Simulation summary

1. Hg2SeTe [P3m1], +3% uniaxial strain along [11-20]: rev-vdW-DF2 volume 34.0 Å^3/atom
2. Sc3AlN4 [Pm], -3% biaxial strain in the (010) plane: SevenNet-l3i5 (machine-learned potential) (remark: doubtful) volume 12.5 Å^3/atom
3. Pb3Sn2ZnS6 [No. 99]: DFT-r2SCAN volume 25.0 Å^3/atom
4. AuAgZn2 [No. 225]: optB88-vdW volume 16.3 Å^3/atom; vs observed: volume = 15.60 Å³/atom (diffraction)
5. Hg2SSe [No. 156], +1.5% [0001] uniaxial strain: DFT (LDA) volume 26.6 Å^3/atom
6. fluorite-type PtIn2, +1% isotropic strain within the (001) plane: DFT-PBEsol volume 21.7 Å^3/atom; vs observed: unstrained PtIn2 (Fm-3m): volume = 21.48 Å³/atom (diffraction)
7. V2NbMo2C5 [No. 139]: DFT-PBE volume 10.1 Å^3/atom
8. cubic CsO4Cl [F-43m], +1.6% biaxial strain in the (001) plane: DFT-PBE volume 22.5 Å^3/atom; vs observed: unstrained CsO4Cl (F-43m): volume = 21.01 Å³/atom (diffraction)
9. Cr2PtSe2Te4 [No. 156], -1.5% isotropic strain within the (0001) plane: rev-vdW-DF2 volume 23.5 Å^3/atom
10. zinc-blende GaP [F-43m]: GFN1-xTB (tight binding) volume 22.5 Å^3/atom; vs observed: volume = 20.24 Å³/atom (diffraction)
11. CsCoCl3 [No. 194], ferromagnetic: DFT-PBE volume 28.2 Å^3/atom; vs observed: CsCoCl3 (P63/mmc): volume = 27.09 Å³/atom (diffraction)
12. rock-salt MgTe, +1% [111] uniaxial strain: PBE+D3(BJ) volume 25.5 Å^3/atom; vs observed: unstrained MgTe (P63mc): volume = 33.00 Å³/atom (diffraction)